First-principles data

* CuSi₂ (Fm-3m): OFR2 formation energy 0.22 eV/atom
* HgSbP (Cm): vdW-DF3-opt2 density of states within about 0.4 eV of the Fermi level 0.178 states/eV per atom
* Ag₃Hf₂TiZr₆ (Cmmm), -1.5% biaxial strain in the (001) plane: r2SCAN longest distance from Ti to its first shell of neighbours 3.087 Å, strain normal to the (001) plane 1.802 %
* La2LiCuZn4 (Amm2): r2SCAN density of states within about 0.2 eV of the Fermi level 0.473 states/eV per atom
* SSeTe₂Ti₂ (P3m1), on the lattice of Hf2SSeTe2: LDA+SOC density of states within about 0.4 eV of the Fermi level 0.706 states/eV per atom
* L12 TiIr3 (Pm-3m), -1% biaxial strain in the (001) plane: LDA volume 13.7 Å³/atom [expt.: unstrained TiIr3 (Pm-3m): volume 14.21 Å³/atom (diffraction)]
* LiGaSe2 (I-42d): r2SCAN+D4 theoretical smallest direct gap 2.755 eV [expt.: band gap 3.4 eV (powder, optical band gap)]
* Ga₂InN₄Sc (R-3m), +2.4% biaxial strain in the (0001) plane: PBEsol lattice constant a 3.196 Å, lattice constant c 29.89 Å, density 6.695 g/cm³, mean distance to the nearest neighbour 2.204 Å, shortest distance from Sc to its first shell of neighbours 2.228 Å, longest distance from Sc to its first shell of neighbours 2.228 Å
* CsNa2YCl6 (R3): PET-OMAD-S (machine-learned potential) formation energy -2.09 eV/atom
* PdPt₆Ti (P4/mmm): HISS lowest optical phonon at the zone centre (negative if imaginary) 89.89 cm⁻¹
* MgP₂Sn (I-42d): PBEsol+D3(BJ) (remark: doubtful: it includes the strain energy of another functional's geometry) formation energy -0.25 eV/atom
* Ir₂Mn (Cmmm), +1.2% uniaxial strain along [010]: r2SCAN volume 14.0 Å³/atom